At the r2SCAN level, Nb6IrSn (Pm-3) shows a volume per atom of 17.8 A^3/atom. At the WC level, GaAl5SbAs5 (P3m1) (-3% biaxial strain parallel to (0001)) shows a volume per atom of 22.8 A^3/atom. According to LDA, Ca4Ir2InGaN2 (I4/mmm) has a volume per atom of 18.3 A^3/atom. According to PBEsol, Cu2ZnSiO4 (C2/m) has a volume per atom of 10.3 A^3/atom. According to PBEsol, Ra4S3O (C2/m) has a volume per atom of 30.7 A^3/atom. At the PET-OMAD-S+D3(BJ) (machine-learned potential) level, half-Heusler TiIrSb (+1.2% axial strain in the [110] direction) shows a volume per atom of 18.5 A^3/atom. According to SCAN+rVV10, tetragonal rutile VO2 has a volume per atom of 9.7 A^3/atom. Experiment gives it a volume of 9.77 Å³/atom (diffraction). According to HSE06, Zr2CoNi (P2_1/m) (+1% biaxial strain parallel to (001)) has a volume per atom of 16.2 A^3/atom. At the HSE06 level, CdAs2 (I4_122) shows a volume per atom of 25.5 A^3/atom. At the HSE06 level, ScNbCr4 (F-43m) shows a volume per atom of 13.9 A^3/atom. At the r2SCAN level, LuWO4 (P2/c) shows a volume per atom of 11.8 A^3/atom. At the MS2 level, BNbO4 (F-43m) shows a volume per atom of 18.1 A^3/atom. Measurements on BNbO4 (I41/amd) find a volume of 8.81 Å³/atom (diffraction). At the MACE-MPA-0+D3(BJ) (machine-learned potential) level, Li2TeI4Br2 (C2) shows a volume per atom of 32.6 A^3/atom. At the AM05 level, SrNiCuGa (R3m) shows a volume per atom of 19.5 A^3/atom. According to rVV10, MgGaPd2 (Fm-3m) has a volume per atom of 15.7 A^3/atom. At the LDA level, Tl3VSe2S2 (Fmm2) shows a volume per atom of 25.4 A^3/atom.